{"formula": "GdAg2Au", "sg": "Pmmn", "xc": "r²SCAN", "net magnetic moment μ [μ_B/atom]": 0.0}
{"formula": "rock-salt PbTe", "sg": "Fm-3m", "xc": "HSE", "volume [A^3/atom]": 35, "experiment": "volume = 33.36 Å³/atom (120 K, diffraction)"}
{"formula": "CuMgVO4", "sg": "Cmcm", "xc": "HSE", "calculated band-gap energy [eV]": 2.7}
{"formula": "Ag3AsTe2S2", "sg": "C2", "xc": "HSE", "calculated band-gap energy [eV]": 1.1}
{"formula": "HoCo2Si2", "sg": "I4/mmm", "xc": "r²SCAN", "crystal elongation from the Wulff construction": 1, "ECS flatness": 1.275, "largest {hkl} Wulff area fraction [%]": 36, "area-weighted mean surface energy from the Wulff construction [J/m²]": 2.10, "5 nm particle formation energy [eV/atom]": -0.540, "Wadell sphericity of the Wulff polyhedron": 0.95}
{"formula": "In2AlP3", "sg": "I-4m2", "xc": "r²SCAN", "net magnetic moment μ [μ_B/atom]": 0.0}
{"formula": "Hf3Co8Cu", "sg": "Cmcm", "xc": "r²SCAN", "net magnetic moment μ [μ_B/atom]": 0.8}
{"formula": "Cu2CoB2O6", "sg": "P21/c", "xc": "r²SCAN+U", "shear modulus μ [GPa]": 46, "Young's modulus [GPa]": 121}